ScLuO3 (P3m1), +0.8% biaxial strain in the (0001) plane by PBEsol → lowest optical phonon at the zone centre (negative if imaginary) 150.1 cm⁻¹, mean electronic relative permittivity 4.776, long-wavelength refractive index (mean over directions) 2.185, birefringence (extraordinary less ordinary index) -0.058
AgAlLi4Pt2 (R-3m, rhombohedral) by PBEsol → density 8.742 g/cm³, mean distance to the nearest neighbour 2.526 Å, lattice constant a 4.194 Å, lattice constant c 20.68 Å, mean distance from the Pt site to its 14 nearest neighbours 2.750 Å
CoCrF6Rb (C2/m, monoclinic) by PBE+U → magnetic moment 0.3 μB per atom
zinc-blende BP (F-43m, cubic) by PET-OMat-S (machine-learned potential) → volume 12 Å³ per atom; vs measured: volume 11.77 Å³/atom (diffraction)
SnGeSi2N4 (I-4) by vdW-DF → density of states within about 0.2 eV of the Fermi level 0.080 states/eV per atom
MoN3Na (Pm-3m, cubic) by PET-MAD-S 1.6 (machine-learned potential) (remark: without LO-TO splitting) → highest zone-center phonon 562 cm⁻¹
ordered ZnS0.5Se0.5 (R3m, rhombohedral), at 3 GPa by SevenNet-l3i5+D3(BJ) (machine-learned potential) → volume 20 Å³ per atom
Cu2SnO3 (Cc) by PBE → volume 15 Å³ per atom